Calculated properties

Compound & Symmetry & Case & experiment & Theory & Remark & Result \\
\hline
full-Heusler TiCo₂Sn & - & under uniaxial strain of +2% in the [110] direction & unstrained TiCo2Sn (Fm-3m): ordered moment = 1.03 μB (for Co, Moment per Co) & DFT-PBEsol & - & mean Fermi velocity ⟨vF⟩ 2.666 10⁵ m/s; highest spin magnetic moment among all atomic sites 1.014 μ_B; strain energy 3.663 meV atom⁻¹; uniaxial normal stress (compression negative) 4.469 GPa \\
Cd5ZnS5Se & P2 & - & - & Stillinger-Weber (force field) & - & isotropic shear modulus μ (Hill approximation) 37.70 GPa; Hill-averaged Young's modulus 94.10 GPa; polycrystalline Poisson's ratio ν (Hill average) 0.248; polycrystalline longitudinal elastic wave velocity vl 4.786 km/s; S-wave velocity of the polycrystalline material 2.770 km/s; Debye temperature from elastic constants 315.5 K \\
TiYAl₂O₆ & P3̄m1, No. 164 & - & - & DFT-PBE & doubtful: the average over energy may be far from the value at the Fermi level itself, and can even change the other way & density of states within about 0.2 eV of the Fermi energy 0.268 states/eV per atom \\
Ba₃Al₂Si₂ & Immm, No. 71 & biaxially strained by -1.5% in the (100) plane & unstrained Ba3Al2Si2 (Immm): volume = 29.86 Å³/atom (diffraction) & DFT-PBE & - & atomic volume 30.9 Å³/atom \\
ordered Hf₀.₅Ti₀.₅SnS₄ & C2/m, No. 12 & - & - & DFT-r2SCAN & - & ΔEf -1.02 eV/atom \\
lead iodide (PbI₂) & P4₂/mnm, No. 136 & - & PbI2 (R-3m): volume = 41.84 Å³/atom (diffraction) & DFT-PBEsol & - & atomic volume 45.0 Å³/atom \\
zirconium monoarsenide (ZrAs) & Fm3̄m, No. 225 & biaxially strained by +1.5% in the (001) plane & unstrained ZrAs (P63/mmc): volume = 20.16 Å³/atom (diffraction) & PET-OMAD-S (machine-learned potential) & - & atomic volume 20.2 Å³/atom \\
delta-AuSn & - & under uniaxial strain of -2% in the [112̄0] direction & unstrained AuSn (P63/mmc): volume = 22.35 Å³/atom (diffraction) & DFT-r2SCAN & - & atomic volume 23.0 Å³/atom \\
cubic zirconium nitride & - & at a pressure of 6 GPa & - & DFT-PBE & - & density of states within about 0.2 eV of the Fermi energy 0.320 states/eV per atom; mean Fermi velocity ⟨vF⟩ 10.48 10⁵ m/s \\
TiNbS₄ & Cmmm, No. 65 & - & - & DFT-r2SCAN & - & density of states within about 0.2 eV of the Fermi energy 0.467 states/eV per atom \\
OsFeSb₃As & Pm, No. 6 & under uniaxial strain of -3% in the [010] direction & - & DFT-PBEsol & - & strain energy 11.74 meV atom⁻¹; uniaxial normal stress (compression negative) -6.928 GPa \\
TaVN₂ & Imm2, No. 44 & - & - & PET-OMat-S (machine-learned potential) & - & compression modulus 336 GPa \\